Calculated properties

[r2SCAN meta-GGA] ordered Ge₀.₃₇₅Si₀.₆₂₅ [Cmm2, no. 35], under 6 GPa pressure (remark: without LO-TO splitting): highest Γ-point phonon frequency = 527 cm^-1
[PBE+D3(BJ)] HfTe2 [P-3m1] (remark: without LO-TO splitting): highest Γ-point phonon frequency = 185 cm^-1
[MACE-MPA-0 (machine-learned potential)] B3 zinc oxide (remark: without LO-TO splitting): highest Γ-point phonon frequency = 355 cm^-1; vs observed: ZnO (P63mc): highest zone-centre phonon = 552 cm⁻¹ (the silent B1 mode, at 10 K, by inelastic neutron scattering, on a single crystal)
[DFT-LDA] InGaS2, sheet, on the lattice of InGaSe2 (remark: without LO-TO splitting): highest Γ-point phonon frequency = 308 cm^-1
[PET-MAD-S 1.6 (machine-learned potential)] In3BN4 [Pm] (remark: without LO-TO splitting): highest Γ-point phonon frequency = 1047 cm^-1
[MACE-MPA-0 (machine-learned potential)] ZnGa2GeO6 [P-6m2] (remark: without LO-TO splitting): highest Γ-point phonon frequency = 713 cm^-1
[SevenNet-0 (machine-learned potential)] Si3C [P-4m2], +3.6% biaxial strain in the (001) plane, other dimensions held (remark: doubtful: it relaxed to a cell whose proportions differ from the given one's by over 8%; without LO-TO splitting): highest Γ-point phonon frequency = 571 cm^-1
[r2SCAN meta-GGA] Ti [P6/mmm], +1% biaxial strain in the (10-10) plane (remark: without LO-TO splitting): highest Γ-point phonon frequency = 230 cm^-1
[DFT (PBEsol)] ordered Si₀.₅Ge₀.₂₅Sn₀.₂₅ [P4̄m2, no. 115] (remark: without LO-TO splitting): highest Γ-point phonon frequency = 373 cm^-1
[DFT (PBE)] ordered Ga₀.₅Al₀.₅N [P3m1, no. 156] (remark: without LO-TO splitting): highest Γ-point phonon frequency = 794 cm^-1
[DFT (PBE)] ordered Ge₀.₅Si₀.₅O₂ [Cmmm, no. 65], under 8 GPa pressure (remark: without LO-TO splitting): highest Γ-point phonon frequency = 885 cm^-1
[GFN1-xTB (tight binding)] SiGe3 [P-4m2], +3.6% biaxial strain in the (001) plane (remark: without LO-TO splitting): highest Γ-point phonon frequency = 294 cm^-1
[PET-MAD-S 1.6+D3(BJ) (machine-learned potential)] MgScSe2I [I-4m2] (remark: without LO-TO splitting): highest Γ-point phonon frequency = 295 cm^-1
[SevenNet-l3i5 (machine-learned potential)] PbZn₄Se₃Te₂ [R3m, no. 160] (remark: without LO-TO splitting): highest Γ-point phonon frequency = 197 cm^-1
[r2SCAN meta-GGA] rock-salt PbSe [Fm-3m] (remark: without LO-TO splitting): highest Γ-point phonon frequency = 32 cm^-1; vs observed: zone-centre TO phonon = 5.4 meV, or 43.6 cm⁻¹ (far-infrared reflection)
[DFT (PBEsol)] vacancy-ordered double perovskite rubidium hexachlorotellurate (remark: without LO-TO splitting): highest Γ-point phonon frequency = 288 cm^-1; vs observed: highest zone-centre phonon = 300 cm⁻¹ (powder, Raman)
[DFT (PBEsol)] BP (boron phosphide), ultrathin sheet (remark: without LO-TO splitting): highest Γ-point phonon frequency = 971 cm^-1
[PET-OMat-S (machine-learned potential)] BiTiO₃ [R3m, no. 160] (remark: without LO-TO splitting): highest Γ-point phonon frequency = 473 cm^-1
[DFT-LDA] ordered W₀.₅Mo₀.₅N [P6₃/mmc, no. 194] (remark: without LO-TO splitting): highest Γ-point phonon frequency = 600 cm^-1
[PET-OMat-S (machine-learned potential)] TiCoNiSi6 [P3m1] (remark: without LO-TO splitting): highest Γ-point phonon frequency = 394 cm^-1
[DFT (PBEsol)] LiYS2 [R-3m] (remark: without LO-TO splitting): highest Γ-point phonon frequency = 309 cm^-1
[DFT (PBE)] ordered In₀.₅Ga₀.₅As [P4̄m2, no. 115], at the lattice parameters of InGaP₂ (remark: without LO-TO splitting): highest Γ-point phonon frequency = 274 cm^-1
[MACE-MPA-0 (machine-learned potential)] In3Li5O4 [Cm] (remark: without LO-TO splitting): highest Γ-point phonon frequency = 690 cm^-1
[DFT (PBEsol)] BaPbNb₂O₆ [P4/mmm, no. 123] (remark: without LO-TO splitting): highest Γ-point phonon frequency = 582 cm^-1
[MEAM (force field)] Co₃Cu₂ [Immm, no. 71] (remark: without LO-TO splitting): highest Γ-point phonon frequency = 255 cm^-1
[r2SCAN meta-GGA] LiPdSn₂ [Fm3̄m, no. 225] (remark: without LO-TO splitting): highest Γ-point phonon frequency = 264 cm^-1
[PET-MAD-S 1.6 (machine-learned potential)] Pd₂GaSb [Pmn2₁, no. 31] (remark: without LO-TO splitting): highest Γ-point phonon frequency = 200 cm^-1
[PET-MAD-S 1.6 (machine-learned potential)] Ga₆AsSb₅ [Cm, no. 8] (remark: without LO-TO splitting): highest Γ-point phonon frequency = 238 cm^-1
[DFT (PBE)] marcasite-type ruthenium diantimonide, (001) in-plane biaxial strain of -2.4% (remark: without LO-TO splitting): highest Γ-point phonon frequency = 260 cm^-1
[DFT (PBEsol)] Pb₂TiSnO₆ [Fm3̄m, no. 225], at the lattice parameters of Ba₂TiSnO₆ (remark: without LO-TO splitting): highest Γ-point phonon frequency = 741 cm^-1
[MACE-MPA-0 (machine-learned potential)] TaNbS₅ [Pmm2, no. 25] (remark: without LO-TO splitting): highest Γ-point phonon frequency = 383 cm^-1
[DFT (PBEsol)] tetragonal hafnium oxide (remark: without LO-TO splitting): highest Γ-point phonon frequency = 665 cm^-1; vs observed: HfO2 (monoclinic, P21/c): highest zone-centre phonon = 774 cm⁻¹ (highest Raman-active mode, Raman spectroscopy)